Simulation summary

[r2SCAN] CaIn3Zn [I4mm]: phonon-limited basal-plane resistivity at 300 K = 9.558 uOhm cm, c-axis electron-phonon resistivity at 300 K = 41.10 uOhm cm, electron-phonon mass enhancement parameter λ = 0.274, electronic mean free path ℓ at 300 K = 18.70 nm
[r2SCAN] Hf2MoPd [P4/mmm]: phonon-limited basal-plane resistivity at 300 K = 15.46 uOhm cm, c-axis electron-phonon resistivity at 300 K = 20.57 uOhm cm, electron-phonon mass enhancement parameter λ = 0.376, electronic mean free path ℓ at 300 K = 8.510 nm
[PBEsol] HfNiP [P6₃/mmc]: phonon-limited basal-plane resistivity at 300 K = 38.34 uOhm cm, c-axis electron-phonon resistivity at 300 K = 31.82 uOhm cm, electron-phonon mass enhancement parameter λ = 0.582, electronic mean free path ℓ at 300 K = 3.663 nm
[PBEsol] Al₃NiRu₂ [P3̄m1]: phonon-limited basal-plane resistivity at 300 K = 3.653 uOhm cm, c-axis electron-phonon resistivity at 300 K = 4.200 uOhm cm, electron-phonon mass enhancement parameter λ = 0.088, electronic mean free path ℓ at 300 K = 39.79 nm
[r2SCAN] NbNiSi [P4/nmm]: phonon-limited basal-plane resistivity at 300 K = 35.47 uOhm cm, c-axis electron-phonon resistivity at 300 K = 14.30 uOhm cm, electron-phonon mass enhancement parameter λ = 0.372, electronic mean free path ℓ at 300 K = 4.647 nm
[r2SCAN] B₆Ta₂Ti [P6/mmm]: phonon-limited basal-plane resistivity at 300 K = 6.282 uOhm cm, c-axis electron-phonon resistivity at 300 K = 6.091 uOhm cm, electron-phonon mass enhancement parameter λ = 0.405, electronic mean free path ℓ at 300 K = 13.21 nm
[PBEsol] Ta [Im-3m], -1% biaxial strain in the (111) plane: phonon-limited basal-plane resistivity at 300 K = 12.42 uOhm cm, c-axis electron-phonon resistivity at 300 K = 12.38 uOhm cm, electron-phonon mass enhancement parameter λ = 0.956, electronic mean free path ℓ at 300 K = 3.668 nm [measured: unstrained Ta (Im-3m): resistivity = 13.1 μΩ cm (polycrystal, 293 K, handbook value), electron–phonon coupling constant = 0.69 (empirical, from tunnelling, Tc and specific heat); unstrained Ta (bcc, Im-3m): resistivity = 12.5 μΩ cm (298 K)]
[r2SCAN] Ag₂CuMg₄ [R3̄m]: phonon-limited basal-plane resistivity at 300 K = 5.753 uOhm cm, c-axis electron-phonon resistivity at 300 K = 9.731 uOhm cm, electron-phonon mass enhancement parameter λ = 0.244, electronic mean free path ℓ at 300 K = 20.93 nm
[r2SCAN] AuCuPt₂ [P4/mmm]: phonon-limited basal-plane resistivity at 300 K = 5.371 uOhm cm, c-axis electron-phonon resistivity at 300 K = 6.262 uOhm cm, electron-phonon mass enhancement parameter λ = 0.252, electronic mean free path ℓ at 300 K = 16.94 nm
[r2SCAN] CuPdV₃ [I4mm]: phonon-limited basal-plane resistivity at 300 K = 32.43 uOhm cm, c-axis electron-phonon resistivity at 300 K = 68.33 uOhm cm, electron-phonon mass enhancement parameter λ = 0.461, electronic mean free path ℓ at 300 K = 3.912 nm
[r2SCAN] AuAs [P-3m1]: phonon-limited basal-plane resistivity at 300 K = 12.09 uOhm cm, c-axis electron-phonon resistivity at 300 K = 20.04 uOhm cm, electron-phonon mass enhancement parameter λ = 0.471, electronic mean free path ℓ at 300 K = 9.585 nm
[PBEsol] NbSe₄Zr [I4̄m2], -0.5% uniaxial strain along [001]: phonon-limited basal-plane resistivity at 300 K = 127.5 uOhm cm, c-axis electron-phonon resistivity at 300 K = 221.8 uOhm cm, electron-phonon mass enhancement parameter λ = 0.976, electronic mean free path ℓ at 300 K = 1.901 nm
[r2SCAN] Al₄CaIrSi₂ [P4/mmm]: phonon-limited basal-plane resistivity at 300 K = 24.90 uOhm cm, c-axis electron-phonon resistivity at 300 K = 44.52 uOhm cm, electron-phonon mass enhancement parameter λ = 0.287, electronic mean free path ℓ at 300 K = 11.83 nm
[r2SCAN] AgAl₃Ge₂Mg₃ [P6̄2m]: phonon-limited basal-plane resistivity at 300 K = 24.42 uOhm cm, c-axis electron-phonon resistivity at 300 K = 22.95 uOhm cm, electron-phonon mass enhancement parameter λ = 0.404, electronic mean free path ℓ at 300 K = 8.768 nm
[PBEsol] AuCu [R-3m]: phonon-limited basal-plane resistivity at 300 K = 3.175 uOhm cm, c-axis electron-phonon resistivity at 300 K = 3.292 uOhm cm, electron-phonon mass enhancement parameter λ = 0.210, electronic mean free path ℓ at 300 K = 25.37 nm [measured: AuCu (Fm-3m): resistivity = 14 μΩ cm (atomically disordered)]
[r2SCAN] Sc2SbSe [R3m], on the lattice of Sc2SbTe: phonon-limited basal-plane resistivity at 300 K = 102.8 uOhm cm, c-axis electron-phonon resistivity at 300 K = 268.4 uOhm cm, electron-phonon mass enhancement parameter λ = 0.842, electronic mean free path ℓ at 300 K = 1.888 nm